Experiment gives La3Al (P63/mmc) a band gap of 0 eV (a metal, no gap). Calculations on Ni3Sn-type La3Al (P63/mmc) with HSE06 yield a computed E_g of 0.00 eV. Calculations on In2Al2PAs3 (R3m) (on the lattice of In2Al2PSb3) with HSE06 yield a computed E_g of 0.24 eV. Calculations on orthorhombic K2PdO2 (Cmc21) with MS-B86bl yield a computed E_g of 1.81 eV. Calculations on trigonal AlB7N8 (P3m1) (+1% biaxial (0001) strain at constant perpendicular cell length) with RS-DDH yield a computed E_g of 5.19 eV. When unstrained MoIr (Pmma) is measured, the band gap is 0 eV (a metal, no gap). With HSE06, we obtain for AuCd-type MoIr (ε_biax = +1% in the (001) plane) a computed E_g of 0.00 eV. With HSE06, we obtain for tetragonal Ag3CuAl4 (P4/mmm) a computed E_g of 0.00 eV. With TM, we obtain for orthorhombic CsVTe3 (C2221) a computed E_g of 0.00 eV. Calculations on monoclinic Au2SiS3 (Cc) with evGW@r²SCAN yield a computed E_g of 2.52 eV. With HSE06, we obtain for monoclinic TaWMo2C4 (P2/m) a computed E_g of 0.00 eV. Calculations on orthorhombic Sr2PtAl (Amm2) with r2SCAN yield a computed E_g of 0.00 eV. With HSE06, we obtain for triclinic Pt2Se2ClF3 (P1) (at the lattice parameters of Pt2Te2ClF3) a computed E_g of 2.60 eV. Calculations on Ru3Ga (Fm-3m) (on the lattice of Fe3Ga) with r²SCAN+rVV10 yield a computed E_g of 0.00 eV. With HISS, we obtain for monoclinic Pb4Cd2Se3S3 (C2) a computed E_g of 1.21 eV. Experimentally, MgTe (phase not stated) has a band gap of 3.49 eV. Calculations on tetragonal MgTe (P42/mnm) with HISS yield a computed E_g of 3.65 eV. With optB88-vdW, we obtain for CsAgAlF6 (C2) (on the lattice of RbAgAlF6) a computed E_g of 0.00 eV. With HSEsol+SOC, we obtain for tetragonal Ti2PdNi3Al2 (P-4m2) (under +1.5% shear between [001] and [100]) a computed E_g of 0.00 eV. Calculations on monoclinic MgCuInS3 (Cm) with LDA yield a computed E_g of 0.34 eV. When Zn0.75Mg0.25S (alloy, P63mc) is measured, the band gap is 3.95 eV (film, 300 K, optical transmission). With vdW-DF3-opt2, we obtain for rhombohedral MgZn3S4 (R3m) (at the lattice parameters of MgZn3Se4) a computed E_g of 1.51 eV. With r2SCAN, we obtain for tetragonal Zn2SSe (I-42d) (+1% biaxial (110) strain at constant perpendicular cell length) a computed E_g of 2.15 eV. Calculations on Ba2Te2SeS (P1) (+1.2% biaxial strain in the (001) plane) with DSH+SOC yield a computed E_g of 1.59 eV. Calculations on tetragonal K2TeO4 (I4/mmm) with RS-DDH yield a computed E_g of 4.23 eV. Calculations on CuAu-ordered GaAlN2 (at p = 16 GPa) with GW (G0W0 from PBE) yield a computed E_g of 4.62 eV. Experiment gives YCuO2 (phase not stated) an optical gap of 3.5 eV. Calculations on 2H-YCuO2 (P63/mmc) with HSE06 yield a computed E_g of 4.00 eV. In the lab, AgGa0.5In0.5Te2 (alloy, I-42d) shows a band gap of 1.14 eV (film, optical absorption). Calculations on tetragonal Ag2InGaTe4 (I-4) with optB86b-vdW yield a computed E_g of 0.18 eV.